First-principles data

TiSn2GeO8 (Cmm2) was studied in DFT (LDA), where its formation energy equals -2.34 eV per atom.
orthorhombic MnFeCo2Ni4 (Pmm2) was studied in MEAM (force field), where its lowest optical phonon at the zone centre (negative if imaginary) equals 152.6 cm⁻¹.
Cd4SSe2Te (Pmm2) was studied in PW91, where its mean electron effective mass equals 0.06 electron masses.
Within MACE-MPA-0 (machine-learned potential), rhombohedral Sn3Si4Ge7 (R3m) (R3m order with 43% unlike pairs) is found to have an energy relative to the R3m order with 29% unlike pairs of 0.652 meV/atom.
trigonal HfZrS2Se2 (P3m1) was studied in DFT (LDA) (remark: doubtful: it includes the strain energy of another functional's geometry), where its formation energy equals -1.52 eV per atom.
stannite CZTSe (-0.75% biaxial strain in the (100) plane) was studied in PET-OMat-S+D3(BJ) (machine-learned potential), where its volume equals 22.7 Å³ per atom. When unstrained Cu2ZnSnSe4 (I-42m) is measured, the volume is 22.93 Å³/atom (diffraction).
Within rigid-ion Morse (force field), Ba2TiZrO6 (P4/mmm) (at 4.5 GPa) is found to have a volume of 13.5 Å³ per atom.
Within rev-vdW-DF2, tetragonal TiMoAgCu2 (I4mm) is found to have a density of states within about 0.2 eV of the Fermi level of 0.939 states/eV per atom.
Within DFT-PBE, rhombohedral BaAl2SnO6 (R32) is found to have a calculated band gap of 0.36 eV.
A sheet of PtTe2 (+0.75% uniaxial strain along a shortest lattice vector) was studied in PET-MAD-S 1.6 (machine-learned potential), where its energy relative to the unstrained cell equals 0.407 meV/atom and its uniaxial stress, positive in tension equals 0.369 N/m.
Within r2SCAN+D3(BJ), hexagonal zinc sulfide (P63/mmc) is found to have a volume of 16.1 Å³ per atom. When ZnS (4-layer polytype, P63mc) is measured, the volume is 19.81 Å³/atom (diffraction).
trigonal WCo2Cu (P3m1) was studied in EAM (force field), where its volume equals 13.2 Å³ per atom.
rhombohedral ordered Mg0.5Cd0.5Te (R3m) (+1.5% biaxial strain in the (0001) plane) was studied in DFT-PBEsol (remark: without LO-TO splitting), where its highest zone-center phonon frequency equals 245 cm⁻¹.
tetragonal Ti2HgN2 (P4mm) was studied in PET-OMAD-S (machine-learned potential), where its lowest optical phonon at the zone centre (negative if imaginary) equals -30.11 cm⁻¹.
Within DFT-PBEsol, orthorhombic HfVO4 (Cmmm) (at 8 GPa) is found to have a density of states within about 0.2 eV of the Fermi level of 0.558 states/eV per atom, a spin polarisation near the Fermi level of 99.98 % and a largest spin moment on one atom of 1.004 μB.
rhombohedral manganese sulfide (R-3m) was studied in PW91, where its net magnetic moment equals 0.00 μB per atom.
L10 CuNi (P4/mmm) (+1% uniaxial strain along [100]) was studied in PET-MAD-S 1.6 (machine-learned potential), where its volume equals 10.9 Å³ per atom.
Ga2AlP3 (I-4m2) (+1% biaxial strain in the (110) plane) was studied in PET-MAD-S 1.6 (machine-learned potential), where its volume equals 20.6 Å³ per atom.
tetragonal ordered Sn0.75Ge0.25Se (I4/mmm) was studied in DFT (LDA), where its formation energy equals -0.32 eV per atom.
tetragonal SrTi3O6 (P4/mmm) was studied in MACE-MPA-0 (machine-learned potential), where its elastic constant C44 equals 0.60 GPa.
hexagonal NbWS4 (P-6m2) was studied in PBE+D3(BJ), where its volume equals 18.0 Å³ per atom.
scheelite-type PbWO4 (I41/a) (at 6 GPa) was studied in DFT (LDA), where its calculated band gap equals 2.86 eV. As measured, PbWO4 (scheelite, I41/a) at ambient pressure has a band gap of 3.9 eV.
Within MS2, Ga3Al3As2Sb4 (Cm) (-2.4% biaxial strain in the (100) plane) is found to have a hole mass (harmonic mean over directions) of 0.202 m_e.
A-type yttrium oxide (P-3m1) was studied in DFT-PBE, where its static dielectric constant equals 21.8. Measurements on Y2O3 (Ia-3) find a static permittivity of 15 (gate dielectric).
trigonal BaMg2Bi2 (P-3m1) was studied in DFT-r2SCAN, where its bulk modulus equals 36 GPa.
Within PET-OMat-S (machine-learned potential), GaAlPBi (Pmm2) is found to have a volume of 26.6 Å³ per atom.
Within rVV10, epsilon-molybdenum trioxide (+1.6% uniaxial strain along [010]) is found to have a lowest optical phonon at the zone centre (negative if imaginary) of 94.28 cm⁻¹.
tetragonal RbZn2Al2 (I4/mmm) (on the lattice of KZn2Al2) was studied in DFT (LDA), where its mean distance to the nearest neighbour equals 2.721 Å and its mean distance from the Rb site to its 16 nearest neighbours equals 3.427 Å.
orthorhombic Co3Ni2Si10 (Immm) (+3% biaxial strain in the (001) plane) was studied in LAK, where its density of states within about 0.4 eV of the Fermi level equals 0.207 states/eV per atom.
Within DFT-PBEsol, monoclinic ordered Mg0.5Zn0.5O (Cm) (remark: doubtful: it includes the strain energy of another functional's geometry) is found to have a formation energy of -2.13 eV per atom.
Within PW91, rhombohedral Ni4AgCuSn2 (R-3m) is found to have a density of states within about 0.2 eV of the Fermi level of 0.574 states/eV per atom.
cubic Al3NiN (Pm-3m) (on the lattice of Fe3NiN) was studied in RPBE, where its calculated band gap equals 0.00 eV.